R-phase NiTi in P-3, No. 147, +0.5% uniaxial strain along [0001] by DFT-HSE06 (remark: doubtful: the cell may not be fully relaxed) -> volume 13.4 Å³/atom; vs expt.: unstrained NiTi (P-3): volume = 13.66 Å³/atom (diffraction)
COS in R3m, No. 160, at 1 GPa by HSE06+D3 -> volume 20.0 Å³/atom
C2Cl4N3P in Cmcm, No. 63 by r2SCAN+D3(BJ) -> volume 19.3 Å³/atom
C32H26P2O4 in P-1, No. 2 by rVV10 -> volume 9.4 Å³/atom
Zr3S2Se2Te2 in P3m1, No. 156, P3m1 order with 18% unlike pairs by r2SCAN+D3(BJ) -> volume 27.0 Å³/atom
Ca3SO6 in R-3, No. 148 by DFT-r2SCAN -> volume 11.3 Å³/atom
InGa4P4Sb in R3m, No. 160 by PET-OMAD-S (machine-learned potential) -> volume 22.7 Å³/atom
InB2P2Sb in P3m1, No. 156 by DFT-r2SCAN -> volume 18.3 Å³/atom
V5S4Se6 in P3m1, No. 156, -1.2% uniaxial strain along [1-100] by rev-vdW-DF2 -> volume 18.3 Å³/atom
Pd9CuSn2 in P4/mmm, +2% uniaxial strain along [110] by DFT-PBEsol -> volume 15.2 Å³/atom
Al2Te3 in I41md, No. 109, +2.4% uniaxial strain along [110] by SG4 -> volume 34.3 Å³/atom
HfNi6Al in Amm2, No. 38 by MACE-MPA-0 (machine-learned potential) -> volume 12.2 Å³/atom
V4RhPt in F-43m, No. 216, +1.2% biaxial strain in the (001) plane by DFT-r2SCAN -> volume 13.5 Å³/atom
Mo3Si4C7 in R3m, No. 160, at 5 GPa by SevenNet-l3i5 (machine-learned potential) -> volume 11.3 Å³/atom
Ca8Ni3Pt in Pm, -0.8% uniaxial strain along [001] by DFT-r2SCAN -> volume 29.2 Å³/atom
Sn2Cd3Se2Te3 in Imm2, No. 44 by DFT-PBEsol -> volume 26.6 Å³/atom
C6H14CuN4O12 in P-1, No. 2 by r2SCAN+D3(BJ) -> volume 8.7 Å³/atom; vs expt.: volume = 9.05 Å³/atom (148 K, diffraction)
CoSi4O10 in P4/ncc, No. 130 by r2SCAN+D3(BJ) -> volume 12.9 Å³/atom
In3GaAs4 in I4/mmm, No. 139, -1.6% biaxial strain in the (001) plane by PET-OMat-S (machine-learned potential) -> volume 22.3 Å³/atom
Li2TeF6 in P-31c, No. 163 by DFT-PBEsol -> volume 12.1 Å³/atom
SiO2 in Ama2, No. 40, at 8 GPa by non-SCC DFTB (tight binding) -> volume 11.3 Å³/atom; vs expt.: SiO2 (P3221) at ambient pressure: volume = 12.55 Å³/atom (diffraction)
Mn2GeCl6 in C2/m, spins parallel by DFT (LDA) -> volume 21.6 Å³/atom
NbW3S3Se5 in P3m1, No. 156 by GFN1-xTB (tight binding) (remark: doubtful: it relaxed to a cell whose proportions differ from the given one's by over 8%) -> volume 17.8 Å³/atom
delta-WN in P-6m2, No. 187, +3% uniaxial strain along [0001] by DFT-PBEsol -> volume 10.2 Å³/atom; vs expt.: unstrained WN (P-6m2): volume = 10.23 Å³/atom (diffraction)